Computed values

PBE run on Mn₄SiGe₃ in R3, -3% equibiaxial strain in (112̄0) (remark: doubtful: the run may have ended in a false, metastable or unconverged electronic or spin state) finished: volume = 12.3 Å³/atom
PBEsol run on 4H-silicon carbide, initial structure: P63mc, variant 2 finished: volume = 10.4 Å³/atom [experimental value: SiC (24-layer polytype, R3m): volume 10.37 Å³/atom (diffraction)]
PBE run on YNbPdZn in Pm finished: volume = 19.1 Å³/atom
r2SCAN run on CuZn₃O₄ in Cm finished: volume = 11.8 Å³/atom
SevenNet-0 (machine-learned potential) run on Sn₃Ge in C2/m, +0.75% [100] uniaxial strain (remark: doubtful: it relaxed to a cell whose proportions differ from the given one's by over 8%) finished: volume = 26.8 Å³/atom
PET-MAD-S 1.6 (machine-learned potential) run on AuCuSn2 in P-3m1, -1.5% biaxial strain in the (10-10) plane finished: volume = 20.5 Å³/atom
PET-OMAD-S (machine-learned potential) run on anatase TiO2 in I41/amd, +2% uniaxial strain along [001] finished: volume = 11.4 Å³/atom [experimental value: unstrained TiO2 (I41/amd): volume 11.35 Å³/atom (298 K, diffraction)]
GFN1-xTB (tight binding) run on InGaN2 in P63mc, at 8 GPa finished: volume = 13.0 Å³/atom
MACE-MPA-0 (machine-learned potential) run on AuCu₅I₆ in P3m1, -2% equibiaxial strain in (112̄0) finished: volume = 28.6 Å³/atom
PBE+D3(BJ) run on CuAl₂SiO₆ in P3̄m1 finished: volume = 10.2 Å³/atom
PBEsol run on ZrNbTi₂Si₄ in Pmm2 finished: volume = 15.3 Å³/atom
PBE+D3 run on rutile tin dioxide in P4₂/mnm, +2% equibiaxial strain in (001) finished: volume = 13.0 Å³/atom [experimental value: unstrained SnO2 (P42/mnm): volume 11.92 Å³/atom (diffraction)]
PBE run on Co₄HfZrSi₄ in C2/m finished: volume = 13.4 Å³/atom
PET-MAD-S 1.6+D3(BJ) (machine-learned potential) run on W₂MoS₅Se in Cm, +1% [010] uniaxial strain finished: volume = 18.4 Å³/atom
PBE run on fluorite calcium fluoride, +0.5% equibiaxial strain in (111) finished: volume = 14.2 Å³/atom [experimental value: unstrained CaF2 (Fm-3m): volume 13.59 Å³/atom (diffraction)]
PBE run on GeTi2O6 in C2 finished: volume = 17.6 Å³/atom
PBEsol run on PbAl₂SnO₆ in Fm3̄m finished: volume = 10.5 Å³/atom
PBEsol run on AlInN₂ in R3m finished: volume = 12.9 Å³/atom
GFN1-xTB (tight binding) run on Si₂CGe in Pmn2₁, -1.5% equibiaxial strain in (001) finished: volume = 15.9 Å³/atom
SevenNet-0 (machine-learned potential) run on hexagonal Na3P in P63/mmc finished: volume = 23.9 Å³/atom [experimental value: volume 23.32 Å³/atom (165 K, diffraction)]
PBE run on CdZnSSe in P3m1 finished: volume = 24.8 Å³/atom
rev-vdW-DF2 run on CuBiTeCl₂ in Cmcm finished: volume = 25.6 Å³/atom
GFN1-xTB (tight binding) run on Ga2PAs in P3m1 finished: volume = 23.2 Å³/atom
PET-OMat-S+D3(BJ) (machine-learned potential) run on yttrium scandate in P6₃/mmc, +3% equibiaxial strain in (0001) finished: volume = 13.9 Å³/atom